At the PBE0 level, ZnTe in No. 216 shows a theoretical band gap of 2.61 eV. In experiments on it, the band gap is 2.26 eV (cubic, 300 K).

At the DFT-PBEsol level, Nb2Al2Ca3BaO12 in No. 107 (remark: doubtful) shows a hole mass (harmonic mean over directions) of 1.364 m_e.

At the DFT-PBEsol level, Ga3P2As in No. 156 shows a lattice constant a of 3.896 Å, a lattice constant c of 9.544 Å, a density of 4.580 g/cm³, a mean distance to the nearest neighbour of 2.367 Å, a shortest distance from P to its first shell of neighbours of 2.351 Å and a longest distance from P to its first shell of neighbours of 2.375 Å.

At the DFT-PBEsol level, NiCsCl3 in No. 194 (under uniaxial strain of +2.4% in the [0001] direction, other dimensions fixed) shows a largest spin moment on one atom of 1.448 μB, an energy relative to the unstrained cell of 2.364 meV/atom and a uniaxial stress, positive in tension of 1.287 GPa. Experimentally, unstrained NiCsCl3 (P63/mmc) has an ordered moment of 0.9 μB (for Ni, neutron diffraction).

According to SevenNet-l3i5 (machine-learned potential), NiCoRuSi6 in No. 107 (remark: without LO-TO splitting) has a highest zone-center phonon frequency of 392 cm⁻¹.

According to SevenNet-l3i5 (machine-learned potential), B2 AlRu in Pm-3m (-1% uniaxial strain along [111]) has an energy relative to the unstrained cell of 0.639 meV/atom and a uniaxial stress, positive in tension of -1.552 GPa.

According to DFT-PBEsol, NbMoCu6 in P-6m2 (at 4 GPa) has a density of states within about 0.2 eV of the Fermi level of 0.870 states/eV per atom.

According to GFN1-xTB (tight binding), Al4P3Sb in R3m (remark: without LO-TO splitting) has a highest zone-center phonon frequency of 457 cm⁻¹.

At the DFT (LDA) level, W2AlCuO8 in No. 3 shows a theoretical band gap of 0.84 eV.

At the RPBE level, Ni8Ge3Si in No. 44 shows a density of states within about 0.4 eV of the Fermi level of 0.539 states/eV per atom.

According to DFT-r2SCAN, Al8NiCuMo2 in No. 123 ((100) plane strained biaxially by -2.4%) has a density of states within about 0.4 eV of the Fermi level of 0.190 states/eV per atom, an energy relative to the unstrained cell of 13.79 meV/atom and a mean in-plane stress, positive in tension of -5.453 GPa.

According to DFT-PBEsol, Ti2ScYO7 in No. 5 (-2% strain applied along the [100] axis) has a longest distance from Sc to its first shell of neighbours of 2.222 Å and a mean transverse strain of 0.942 %.

At the DFT-PBEsol level, Ru5W2Ta3 in No. 10 ((001) plane strained biaxially by -2%) shows a theoretical band gap of 0.00 eV.

At the WC level, YGaAl2N4 in P3m1 shows a mean electron effective mass of 0.23 electron masses.

According to DFT-PBEsol, K2Te3 in No. 62 ((001) plane strained biaxially by +1.5%) has an energy relative to the unstrained cell of 0.986 meV/atom and a mean in-plane stress, positive in tension of 0.414 GPa.

According to PET-MAD-S 1.6 (machine-learned potential), Ga2In2As3Sb in No. 6 has a volume of 26.9 Å³ per atom.